Fe2CoMn [P4/mmm, no. 123] | PBEsol | magnetic moment per atom: 1.88 Bohr magnetons per atom
C15 YAl2, +1% biaxial strain in the (001) plane, other dimensions held | PW91 | N(E) within ~0.2 eV of E_F: 0.590 states/eV per atom | strain energy: 2.460 meV/atom | ⟨σ_∥⟩ (tension positive): 1.941 GPa
LaVCuGe [Pnma, no. 62] | PBE | magnetic moment per atom: 0.69 Bohr magnetons per atom
CuBiBr4 [R-3m, no. 166] | PBEsol0 | calculated E_g (direct): 2.253 eV
Al6PAs5 [Pm, no. 6], -4.5% biaxial strain in the (001) plane | PBE | effective mass of electrons: 0.30 m_0
TaVN2 [Imm2], -3% uniaxial strain along [010] | PBE | largest V–ligand distance in the first coordination shell: 2.199 Å | average Poisson strain: 0.544 %
CdZnNb2S7 [C2], +1.5% biaxial strain in the (001) plane | optB88-vdW | directionally averaged hole effective mass (harmonic mean): 0.538 m_0
tetragonal Nb4N3, +3% biaxial strain in the (100) plane, other dimensions held | PBEsol | N(E) within ~0.2 eV of E_F: 0.436 states/eV per atom | strain energy: 46.04 meV/atom | ⟨σ_∥⟩ (tension positive): 19.51 GPa
TiCoNiAl [Pmmm] | PBE | N(E) within ~0.2 eV of E_F: 0.840 states/eV per atom | mean Fermi velocity ⟨v_F⟩: 3.125 10⁵ m/s
CdCl2 [R-3m, no. 166], -1.5% uniaxial strain along [1-100] | PET-OMat-S+D3(BJ) (machine-learned potential) | strain energy: 0.768 meV/atom | uniaxial stress (tension positive): -0.652 GPa
NiCoAl2 [P4/mmm], on the lattice of RuCoAl2 | vdW-DF-C09 | N(E) within ~0.2 eV of E_F: 0.557 states/eV per atom | mean Fermi velocity ⟨v_F⟩: 4.185 10⁵ m/s | spin polarisation in the vicinity of the Fermi level: 10.31 % | highest spin moment of any atom: 0.452 μ_B
BaPbHf2O6 [Cm] | HSE06@PBE | calculated E_g (direct): 5.149 eV
SrFePt [Imma] | PBE | magnetic moment per atom: 0.87 Bohr magnetons per atom
Ta4GeC3 [P-43m, no. 215] | PET-OMat-S (machine-learned potential) | volume per atom: 16.4 Å3/atom
ordered Si0.5Ge0.5 [P21/m, no. 11] | Tersoff (force field) | lowest ω_opt(Γ) (< 0 if imaginary): 125.6 cm^-1
Hf2CdP2 [P4mm, no. 99], at 10 GPa | PBE | N(E) within ~0.2 eV of E_F: 0.505 states/eV per atom
ordered Cd0.25Mg0.75S0.75Te0.25 [P3m1, no. 156], +2% biaxial strain in the (0001) plane | r2SCAN | directionally averaged hole effective mass (harmonic mean): 0.526 m_0 | strain energy: 5.270 meV/atom | ⟨σ_∥⟩ (tension positive): 1.664 GPa
AlTaC2 [P4/mmm, no. 123] | PBE | N(E) within ~0.2 eV of E_F: 0.230 states/eV per atom | mean Fermi velocity ⟨v_F⟩: 4.956 10⁵ m/s
CdSnO2 [P4/nmm, no. 129] | rev-vdW-DF2 | density: 5.424 g/cm^3 | average nearest-neighbor distance ⟨d_NN⟩: 2.255 Å | unit-cell parameter a: 4.140 Å | unit cell dimension c: 9.401 Å | mean distance d_avg of the 4 nearest atoms from the Cd site: 2.201 Å
rutile TiO2 [P42/mnm, no. 136], +0.5% biaxial strain in the (001) plane | HSE06 | calculated band gap E_g: 3.39 eV [measured: unstrained TiO2 (rutile, P42/mnm): band gap 3.1 eV (bulk)]
rock-salt BaSe [Fm-3m] | PET-OMat-S (machine-learned potential) | volume per atom: 37.4 Å3/atom [measured: volume 35.94 Å³/atom (diffraction)]
GaAlBN3 [P3m1, no. 156], at 5 GPa | HSE06 | calculated E_g (direct): 4.887 eV
RuCoNiSi6 [P3m1, no. 156], -0.75% biaxial strain in the (0001) plane | LDA | unit-cell parameter a: 3.767 Å | unit cell dimension c: 9.525 Å | density: 5.494 g/cm^3 | average nearest-neighbor distance ⟨d_NN⟩: 2.292 Å | shortest Ru–neighbor distance in the first coordination shell: 2.358 Å | largest Ru–ligand distance in the first coordination shell: 2.492 Å
Au7In3 [C2, no. 5] | PBE | N(E) within ~0.2 eV of E_F: 0.281 states/eV per atom